1. YZr2Ta3W4 [P4/mmm]: r2SCAN meta-GGA theoretical density 13.03 g/cm^3, atomisation energy per atom 7.11 eV atom⁻¹, DOS at E_F 0.673 per eV per atom
2. BAs:Be,O ([Be] = 10^18 cm⁻³, [O] = 10^16 cm⁻³) grown at 900 °C with anion share 1: VASP (PBEsol) base-10 logarithm of the hole concentration per cm³ 17.86, acceptor ionization energy 0.0454 eV, μ − μ_sat 2.34 eV
3. strontium hexafluorozirconate (SrZrF₆) [Cmme]: r2SCAN meta-GGA atomic volume 13.8 Å^3/atom
4. palladium zinc hydride (Pd₂ZnH₂) [I4/mmm]: DFT (PBE) theoretical density 9.11 g/cm^3, decomposition energy (negative if stable) 65 meV/atom, atomisation energy per atom 2.82 eV atom⁻¹, DOS at E_F 0.20 per eV per atom
5. Zr6Au2O [P21/c]: r2SCAN meta-GGA net magnetization 0.00 μ_B/atom
6. ThIr [Cmcm], (010) surface: r2SCAN meta-GGA non-dissociative CH₄ adsorption energy with the r2SCAN functional -0.09 eV
7. Ba₂Ca₂SnSbF [Cmcm]: r2SCAN meta-GGA atomic volume 31.8 Å^3/atom
8. Ba₃Cu₂Au₂ intermetallic [Immm], (010) surface: DFT (PBE) E_surf 0.24 J m⁻²
9. InSb/AlGaSb₂ (cation first, ε = −1% in AlGaSb₂): DFT (PBEsol) barrier strain magnitude 6.83 %
10. Ni₃Zn overlayer on Co/Ni(111) (+2% strain, 210 °C): RPBE energies in a Boltzmann average over cells with 0 to 3 CO coverage of CO 0.49 ML
11. PbFCl-type lead fluoride iodide: vdW-DF-cx atomic volume 25.9 Å^3/atom; vs experiment: volume = 26.33 Å³/atom (293 K, diffraction)
12. LaBiCl6 [P-6]: r²SCAN+rVV10 ΔH_f -2.04 eV atom⁻¹
13. gallium aluminum phosphide (Ga₃Al₂P₅) [Cmc2₁]: r2SCAN meta-GGA atomic volume 20.4 Å^3/atom
14. barium cadmium zinc oxide (Ba₅Cd₄Zn₆O₁₅) [C2/m]: DFT-LDA atomic volume 13.7 Å^3/atom
15. CaScGe2 [P21/m], (210) surface: r2SCAN meta-GGA work function 3.69 eV
16. Ta₅Ni₆Sn₆ intermetallic [Cm], (001) surface: RPBE DFT-RPBE adsorption energy E_ads of Cl -2.70 eV, OH adsorption energy (RPBE) -2.30 eV, Cl adsorption energy minus OH adsorption energy (RPBE) -0.40 eV
17. LuSI [R3̄m]: r²SCAN+rVV10 atomic volume 29.6 Å^3/atom
18. HfO2: polar orthorhombic HfO2 with 1 Si added, and 1 Hf and 2 O removed, in charge state +2, structure 99900b: our DFT code (PBEsol) energy relative to the starting structure -0.10 eV
19. WIr₂ intermetallic [Cmcm]: DFT-LDA theoretical density 22.11 g/cm^3, DOS at E_F 0.61 per eV per atom
20. BaSiO3 [P212121], (001) surface: r²SCAN+rVV10 E_surf 0.59 J m⁻²
21. WS₂ containing 10^18 As atoms/cm³, grown at 900 °C and anion richness 0.1 (0 = anion-poor, 1 = anion-rich): VASP (PBEsol) (remark: an upper limit) decimal logarithm of the compensation charge density in cm⁻³ 12
22. disodium molybdate (Na₂MoO₄) [C2/m]: r2SCAN meta-GGA net magnetization 0.00 μ_B/atom
23. HfTeS [Pnma], (001) surface: r2SCAN meta-GGA E_surf 0.04 J m⁻²
24. La₃Ga intermetallic [Pm3̄m], (110) surface: DFT (PBE) work function 2.60 eV